Formula & Symmetry & Case & Method & Remark & Result & measured \\
\hline
La$_2$Ni$_2$AsSb & Amm2 & - & PBEsol & - & calculated energy gap 0.00 eV & - \\
Mg$_4$HfSnO$_8$ & F$\bar{4}$3m & - & BLYP & - & mean atomic volume 12.0 Å^3/atom & - \\
PdInO$_2$ & P6$_3$/mmc & - & optPBE-vdW & - & D(E) averaged from about 0.2 eV below to about 0.2 eV above E$_F$ 0.177 states/eV per atom & - \\
MoRuNi$_2$ & Pmm2 & - & MACE-MPA-0 (machine-learned potential) & - & G$_{VRH}$ 74.36 GPa; Young's modulus E in the Hill approximation 201.4 GPa; isotropic Poisson ratio (VRH) 0.354; longitudinal sound velocity v$_l$ (polycrystalline) 5.670 km s⁻¹; transverse sound velocity v$_t$ of the polycrystalline aggregate 2.695 km s⁻¹; Θ$_D$ (elastic) 386.4 K & - \\
PdCu$_4$As & F$\bar{4}$3m & - & r2SCAN-L & - & D(E) averaged from about 0.2 eV below to about 0.2 eV above E$_F$ 0.448 states/eV per atom & - \\
ScPd2Al3 & P6/mmm & - & r2SCAN-L & - & mean atomic volume 16.6 Å^3/atom & - \\
Cs$_2$K$_2$OBr$_2$ & I4/mmm & - & SevenNet-l3i5 (machine-learned potential) & - & formation energy per atom -1.55 eV per atom & - \\
CsO2F2 & C2/m & - & PBEsol & - & average of the 6 shortest interatomic distances from the Cs site 2.956 Å & - \\
Ga$_3$SbN$_3$As & P3m1 & constrained to the Ga$_3$AlN$_3$As lattice & BLYP & - & D(E) averaged from about 0.2 eV below to about 0.2 eV above E$_F$ 0.143 states/eV per atom & - \\
MgZnSi$_2$P$_4$ & Cm & - & r2SCAN+rVV10 & - & average electron effective mass 0.37 m_e & - \\
zinc-blende ZnSe & F-43m & - & PBEsol & without LO-TO splitting & highest Γ-point phonon frequency 210 cm⁻¹ & highest zone-centre phonon 205 cm⁻¹ (zinc blende, powder, 300 K, Raman scattering) \\
MgAg$_2$Cu & I4/mmm & -2.4% (110) biaxial strain & EAM (force field) & without LO-TO splitting & highest Γ-point phonon frequency 333 cm⁻¹ & - \\
LaGaZn & C2/m & constrained to the LaGaAl lattice & PBEsol & - & D(E) averaged from about 0.2 eV below to about 0.2 eV above E$_F$ 0.710 states/eV per atom; orientationally averaged unscreened plasma frequency 3.542 eV; bulk resistivity × MFP, directional mean 16.82 10⁻¹⁶ Ω m² & - \\
Zr$_3$S$_3$Se$_2$Te & R3 & - & rVV10 & - & calculated minimum direct energy gap 0.918 eV & - \\
TiV$_2$Cr & P4/mmm & - & MACE-MPA-0 (machine-learned potential) & without LO-TO splitting & highest Γ-point phonon frequency 224 cm⁻¹ & - \\
Mo2Nb3N5 & P-6m2 & - & LDA & doubtful: it includes the strain energy of another functional's geometry & formation energy per atom -1.22 eV per atom & - \\